- TlV3O6(SeO3)2 in P63: HSE06 calculated band gap 4.0 eV
- Ba6RhPd2Ag in R3: r²SCAN calculated band gap 0.0 eV
- Pt8AuB5 in C2/m: r²SCAN calculated band gap 0.0 eV
- TlPO3 in P21/c: HSE06 calculated band gap 5.0 eV
- Rb2NaCrCl6 in Fm-3m: HSE06 calculated band gap 3.9 eV
- Ca2Fe7O11 in C2/m: HSE06 calculated band gap 0.8 eV
- Ba2BiGaO6 in Fm-3m: HSE06 calculated band gap 0.3 eV
- C10H10Cl4MnN2 in C2/c: HSE06 calculated band gap 2.0 eV
- TlHCl4 in C2/c: HSE06 calculated band gap 3.4 eV
- KCoScF6 in P312: r2SCAN+U calculated band gap 4.1 eV
- BaTa2F12 in P1: HSE06 calculated band gap 8.0 eV
- CuScS2 in C2/m: HSE06 calculated band gap 2.0 eV; vs measured: CuScS2 (P3m1): band gap 2.05 eV (powder, diffuse reflection spectroscopy)
- Cs3RbAg2As2 in Pm: HSE06 calculated band gap 1.6 eV
- Y2NiGa8 in P4/mmm: r²SCAN calculated band gap 0.0 eV
- C8H8O2 in P-1: HSE06 calculated band gap 4.1 eV
- Ba2CdUS6 in C2/m: HSE06 calculated band gap 1.9 eV
- Ba3Sc2WO9 in P-3m1: HSE06 calculated band gap 3.9 eV
- Bi2MgPtO6 in P21/c: r²SCAN calculated band gap 1.8 eV
- FrNa2BS3 in Pmmn: HSE06 calculated band gap 3.5 eV
- ScRhIrSi2 in I-4m2: r²SCAN calculated band gap 0.0 eV
- AgS in C2/c: r²SCAN calculated band gap 0.0 eV
- Li2AuAs in Cmcm: r²SCAN calculated band gap 0.0 eV
- CsHoGeSe3 in P21/m: HSE06 (remark: 4f levels left out) calculated band gap 1.5 eV
- Ba6Si5N2 in Pmmn: HSE06 calculated band gap 0.0 eV